PBEsol gives LiAlMn4Se8 (F-43m, no. 216) (remark: not the ground state) a ΔHf of -0.53 eV/atom.
PBE predicts that Fe2W Laves phase (remark: doubtful) has a density of states within about 0.4 eV of the Fermi energy of 1.146 states/eV per atom, a spin polarization ratio near the Fermi energy of 7.53 % and a maximum local spin moment of 1.180 μ_B.
PET-OMat-S (machine-learned potential) predicts that Co3NiSi8 (C2/m, no. 12) (+2.4% (100) biaxial strain) has a strain energy of 11.50 meV/atom and a direction-averaged in-plane stress σip (positive for tension) of 5.919 GPa.
SevenNet-0 (machine-learned potential) predicts that ZrGeO4 (P21) (remark: doubtful: it relaxed to a cell whose proportions differ from the given one's by over 8%) has a volume per atom of 11.2 Å3/atom. When ZrGeO4 (I41/a) is measured, the volume is 10.41 Å³/atom (diffraction).
LDA gives Sc2H3P3O9 (P6_3/m, no. 176) (+0.75% (0001) biaxial strain) a theoretical lowest direct bandgap of 4.504 eV.
CHGNet 0.3.0 (machine-learned potential) predicts that B20 RuGe (P2_13, no. 198) (P = 1.5 GPa) has a volume per atom of 14.3 Å3/atom.
WC predicts that MnP-type FeAs has a magnetization M of 0.00 μB/atom.
r2SCAN predicts that Ba2TiSnO6 (P4/mmm, no. 123) (-1.6% (100) biaxial strain) has a volume per atom of 13.2 Å3/atom.
LDA gives trigonal Te (P3_121, no. 152) (+3.6% (0001) biaxial strain) a strain energy of 8.972 meV/atom and a direction-averaged in-plane stress σip (positive for tension) of 1.354 GPa.
PBEsol predicts that PtNiGa2 (P4/mmm, no. 123) (+1.2% (001) biaxial strain) has a lattice parameter a of 3.052 Å, a lattice parameter c of 5.730 Å, a crystal density of 12.23 g cm⁻³, a mean nearest-neighbour distance of 2.560 Å, a minimum first-shell coordination distance d_min of Ni of 2.529 Å and a d_max from Ni to its first coordination shell of 2.529 Å.
PBEsol gives BaPbTi2O6 (Fm-3m) a theoretical lowest direct bandgap of 1.919 eV.
rVV10 gives GaSe (Fm-3m, no. 225) (remark: doubtful: it includes the strain energy of another functional's geometry) a structural energy difference relative to the P-6m2 form of 188.8 meV/atom.
LDA predicts that In4PAs3 (P-43m, no. 215) ([111] axis strained uniaxially by +1.6%) has a strain energy of 1.944 meV/atom and a uniaxial tensile stress (negative in compression) of 1.489 GPa.
r2SCAN gives delta3-MoN a density of states within about 0.4 eV of the Fermi energy of 0.378 states/eV per atom.
LDA predicts that ZrSi5N8 (I-4, no. 82) (+1.5% (001) biaxial strain) has a strain energy of 3.809 meV/atom and a direction-averaged in-plane stress σip (positive for tension) of 4.045 GPa.
Stillinger-Weber (force field) predicts that Cd3Zn2S5 (R3m) (+2% uniaxial strain along [11-20]) has a strain energy of 2.955 meV/atom and a uniaxial tensile stress (negative in compression) of 2.119 GPa.
r²SCAN+D3(BJ) predicts that CdSiN2 (P-6m2, no. 187) has a ΔHf of 0.63 eV/atom.
r2SCAN gives YAl4N5 (C2/m, no. 12) (remark: without LO-TO splitting) a highest-frequency Γ mode without LO–TO splitting of 812 cm^-1.
PBEsol gives LiNbO3 (C2/m, no. 12) ([010] axis strained uniaxially by +1.6%) a lattice parameter a of 4.999 Å, a unit-cell parameter b of 9.778 Å, a lattice parameter c of 5.046 Å, a crystal density of 4.054 g cm⁻³, a mean nearest-neighbour distance of 1.964 Å and a minimum first-shell coordination distance d_min of Li of 2.033 Å. As measured, unstrained LiNbO3 (trigonal, R3c) has a density of 4.64 g/cm³ (X-ray density).
PBEsol gives 2H-BaMnO3 (P63/mmc) (+0.75% biaxial strain in the (0001) plane) a magnetization M of 0.60 μB/atom.
r2SCAN gives KMgNiO6I (P312, no. 149) (+3.6% (0001) biaxial strain) a magnetization M of 0.20 μB/atom.
GFN1-xTB (tight binding) gives TiC (P6_3/mmc, no. 194) a volume per atom of 10.5 Å3/atom. In experiments on TiC (Fm-3m), the volume is 10.13 Å³/atom (diffraction).
optB88-vdW gives Mo4SSe7 (P3m1, no. 156) a ΔHf of -0.71 eV/atom.
PBEsol gives RuNbO4 (Cmmm) a volume per atom of 11.0 Å3/atom.